{"compound": "TaNbO5", "space_group": "P21/m", "method": "HSE06@PBE", "calculated E_g^dir [eV]": 4.046}
{"compound": "Cu2SSe", "space_group": "No. 156", "system": "+0.75% uniaxial strain parallel to [0001]", "method": "PBEsol+SOC", "density of states N(E) averaged over approximately E_F ± 0.4 eV [states/eV per atom]": 0.350}
{"compound": "AlB7As8", "space_group": "Imm2", "method": "GFN1-xTB (tight binding)", "remark": "doubtful: it relaxed to a cell whose proportions differ from the given one's by over 8%; without LO-TO splitting", "highest-frequency Γ mode without LO–TO splitting [cm⁻¹]": 1059}
{"compound": "F6LiNa5", "space_group": "No. 12", "method": "DFT-PBE", "V/N [Å^3/atom]": 12.2}
{"compound": "Ag7Cd", "space_group": "No. 65", "system": "(010) in-plane biaxial strain of +1%", "method": "DFT-PBEsol", "a-axis length [Å]": 5.804, "cell length b [Å]": 8.091, "unit-cell edge length c [Å]": 5.823, "density [g/cc]": 10.54, "mean nearest-neighbour (NN) spacing [Å]": 2.880, "d_min(Ag–first shell) [Å]": 2.877}
{"compound": "3C-carborundum", "space_group": "No. 216", "method": "PET-OMAD-S+D3(BJ) (machine-learned potential)", "V/N [Å^3/atom]": 10.2, "observed": "volume 10.35 Å³/atom (diffraction)"}
{"compound": "AgNi2Al", "space_group": "F-43m", "system": "at 12 GPa", "method": "CHGNet 0.3.0 (machine-learned potential)", "V/N [Å^3/atom]": 12.3}
{"compound": "B2 RhY", "system": "at a pressure of 2 GPa", "method": "PW91", "remark": "without LO-TO splitting", "highest-frequency Γ mode without LO–TO splitting [cm⁻¹]": 146}
{"compound": "LiInO2", "space_group": "I41/amd", "system": "-1% uniaxial strain along [001]", "method": "DFT (LDA)", "calculated electronic band gap [eV]": 2.11, "observed": "unstrained LiInO2 (tetragonal, I41/amd): band gap 4.0 eV (powder, UV-vis diffuse reflectance)"}
{"compound": "chalcopyrite magnesium silicon diphosphide", "method": "DFT-PBEsol", "density [g/cc]": 2.292, "mean nearest-neighbour (NN) spacing [Å]": 2.322, "a-axis length [Å]": 5.735, "unit-cell edge length c [Å]": 10.08, "mean bond length between the P site and its 2 nearest neighbours [Å]": 2.249, "observed": "density 2.29 g/cm³ (chalcopyrite, from lattice constants), a = 5.718 Å (chalcopyrite, 298 K)"}
{"compound": "Al2As4BSc", "space_group": "No. 156", "method": "DFT-PBE", "formation energy per atom [eV per atom]": -0.24}
{"compound": "monoclinic indium(II) selenide", "method": "r2SCAN+D3(BJ)", "lowest zone-center optical phonon frequency (negative if imaginary) [cm⁻¹]": 62.21}
{"compound": "Mg5S2Se2Te", "space_group": "I-4m2", "method": "optB88-vdW", "V/N [Å^3/atom]": 26.9}
{"compound": "AlInSb2", "space_group": "No. 156", "system": "(0001) in-plane biaxial strain of -0.5%", "method": "PET-OMAD-S (machine-learned potential)", "V/N [Å^3/atom]": 31.5}
{"compound": "ScGaN2", "space_group": "R-3m", "method": "DFT-PBE", "calculated electronic band gap [eV]": 1.46}
{"compound": "beta-titanium", "method": "GFN1-xTB (tight binding)", "V/N [Å^3/atom]": 17.7, "observed": "volume 17.68 Å³/atom (298 K, diffraction)"}
{"compound": "Hf2MoO8Zr", "space_group": "No. 38", "method": "PBEsol+U", "max. atomic spin moment m_s [Bohr magnetons]": 1.627}
{"compound": "AlInN4Sc2", "space_group": "No. 47", "system": "at a pressure of 15 GPa", "method": "DFT-PBEsol", "a-axis length [Å]": 3.039, "cell length b [Å]": 4.363, "unit-cell edge length c [Å]": 6.150, "density [g/cc]": 5.860, "mean nearest-neighbour (NN) spacing [Å]": 2.109, "d_min(Sc–first shell) [Å]": 2.132}
{"compound": "Ba3Eu2Nb4O15", "space_group": "No. 164", "method": "PBE+U", "V/N [Å^3/atom]": 14.5}
{"compound": "Al2PAs", "space_group": "R-3m", "method": "LDA (VWN)+SOC", "total density of states (TDOS) at E_F [states/eV per atom]": 0.324}
{"compound": "In2STe", "space_group": "No. 166", "method": "MACE-MPA-0 (machine-learned potential)", "lowest zone-center optical phonon frequency (negative if imaginary) [cm⁻¹]": 58.88}
{"compound": "GaN2Y", "space_group": "No. 115", "system": "+1.5% uniaxial strain parallel to [001]", "method": "DFT-PBE", "average electron effective mass [m_e]": 0.22}
{"compound": "MoSe8V3", "space_group": "No. 12", "system": "(001) in-plane biaxial strain of -2.4%", "method": "DFT-PBEsol", "a-axis length [Å]": 10.58, "cell length b [Å]": 6.416, "unit-cell edge length c [Å]": 6.290, "density [g/cc]": 6.848, "mean nearest-neighbour (NN) spacing [Å]": 2.437, "d_min(Se–first shell) [Å]": 2.425}
{"compound": "Hf2SSe3", "system": "freestanding sheet", "method": "MS2", "remark": "doubtful: it includes the strain energy of another functional's geometry", "formation energy per atom [eV per atom]": -1.43}
{"compound": "NaPbSi", "space_group": "P63/mmc", "system": "on the lattice of InPbSi", "method": "DFT-PBEsol", "remark": "doubtful", "density of states N(E) averaged over approximately E_F ± 0.2 eV [states/eV per atom]": 0.457}
{"compound": "Ga (elemental gallium)", "system": "freestanding sheet", "method": "DFT (LDA)", "WF [eV]": 4.28}
{"compound": "HfZrCl8", "space_group": "P2", "method": "PBE+D3(BJ)", "a-axis length [Å]": 6.209, "cell length b [Å]": 7.430, "unit-cell edge length c [Å]": 6.344, "density [g/cc]": 3.312, "mean nearest-neighbour (NN) spacing [Å]": 2.389, "∠(a, c) of the conventional cell [°]": 108.6}
{"compound": "Fe2MnNi5Pd4", "space_group": "No. 25", "system": "(001) in-plane biaxial strain of -2%", "method": "DFT-PBE", "density of states N(E) averaged over approximately E_F ± 0.4 eV [states/eV per atom]": 0.764, "spin polarization around the Fermi energy [%]": -45.18, "max. atomic spin moment m_s [Bohr magnetons]": 3.584}
{"compound": "MoS6W2", "system": "freestanding sheet", "method": "DFT-PBEsol", "lowest zone-center optical phonon frequency (negative if imaginary) [cm⁻¹]": 145.2}
{"compound": "CoCuNi2", "space_group": "No. 10", "system": "-2.4% uniaxial strain parallel to [010]", "method": "EAM (force field)", "strain energy [meV/atom]": 4.720, "σ_uniaxial (tensile > 0) [GPa]": -5.866}
{"compound": "D022-Ga3Ti", "space_group": "No. 139", "method": "DFT-PBEsol", "V/N [Å^3/atom]": 15.4, "observed": "volume 15.75 Å³/atom (diffraction)"}
{"compound": "Ga3In2Sb5", "space_group": "No. 160", "method": "DFT (LDA)", "formation energy per atom [eV per atom]": -0.11}